DFT results

With DFT-r2SCAN, we obtain for fcc Ni a volume of 10.5 Å³ per atom. When it is measured, the volume is 10.94 Å³/atom (293 K, diffraction).
With MACE-MPA-0 (machine-learned potential), we obtain for RuNiGeSi (P4mm) an elastic constant C44 of 23.35 GPa, a Poisson's ratio (Hill average) of 0.403, a longitudinal speed of sound in a polycrystal of 5.253 km/s, a transverse speed of sound in a polycrystal of 2.120 km/s and an elastic Debye temperature of 306.7 K.
Calculations on TiNbSi2 (titanium niobium silicide) (Immm) with DFT-PBEsol yield a lattice constant a of 3.537 Å, a lattice constant b of 4.479 Å, a lattice constant c of 7.504 Å, a density of 5.502 g/cm³, a mean distance to the nearest neighbour of 2.566 Å and a shortest distance from Nb to its first shell of neighbours of 2.603 Å.
Calculations on CuAlCl2Br2 (Cm) (-1% [010] uniaxial strain) with PBE+D3(BJ) yield a lattice constant a of 12.06 Å, a lattice constant b of 3.540 Å, a lattice constant c of 6.569 Å, a density of 3.846 g/cm³, a mean distance to the nearest neighbour of 2.400 Å and a shortest distance from Cl to its first shell of neighbours of 2.274 Å.
With r²SCAN+rVV10, we obtain for ordered W0.5Mo0.5Te2 (Cc) (remark: doubtful) an electron effective mass of 0.49 electron masses.
With DFT (LDA), we obtain for ZrMo3Se5Te3 (P3m1) a volume of 22.1 Å³ per atom.
With PET-OMAD-S+D3(BJ) (machine-learned potential), we obtain for In3GaTe2Se2 (P3m1) a bulk modulus of 33 GPa.
With DFT-PBE, we obtain for Cd4SSeTe2 (P4/mmm) a lattice constant a of 4.164 Å, a lattice constant c of 11.84 Å, a density of 6.598 g/cm³ and a mean distance to the nearest neighbour of 2.889 Å.
Calculations on ordered ZnS0.75Se0.25 (Pm) (-0.75% [001] uniaxial strain) with mBJ yield an electron effective mass of 0.25 electron masses.
With DFT-PBE, we obtain for TiS (titanium sulfide) (P-6m2) (+1% [0001] uniaxial strain) a volume of 15.0 Å³ per atom. Experimentally, unstrained TiS (R-3m) has a volume of 14.86 Å³/atom (diffraction).
Calculations on InBi intermetallic (Pm-3m) with MACE-MPA-0 (machine-learned potential) yield an energy relative to the P4/nmm structure of 68.67 meV/atom.
Calculations on a sheet of In5GaSe6 (indium gallium selenide) (isotropic in-plane strain of +1.2%) with DFT (LDA) (remark: doubtful) yield an ionization energy of 6.04 eV.
With DFT-PBEsol, we obtain for Sr2CuO3 (strontium copper oxide) (Immm) (+1.5% (001) biaxial strain) a density of states within about 0.2 eV of the Fermi level of 0.115 states/eV per atom, an energy relative to the unstrained cell of 3.383 meV/atom and a mean in-plane stress, positive in tension of 2.660 GPa.
Calculations on CdZnPBr (R3m) (using the MnZnPBr cell parameters) with rev-vdW-DF2 yield a mean distance to the nearest neighbour of 2.581 Å and a mean distance from the Cd site to its 9 nearest neighbours of 2.959 Å.
With DFT-PBEsol, we obtain for ordered Hf0.25Zr0.75O2 (I-42m) a static dielectric constant of 51.9.
With DFT-PBEsol, we obtain for WMoCo6 (P-6m2) (at 15 GPa) a magnetic moment of 0.13 μB per atom.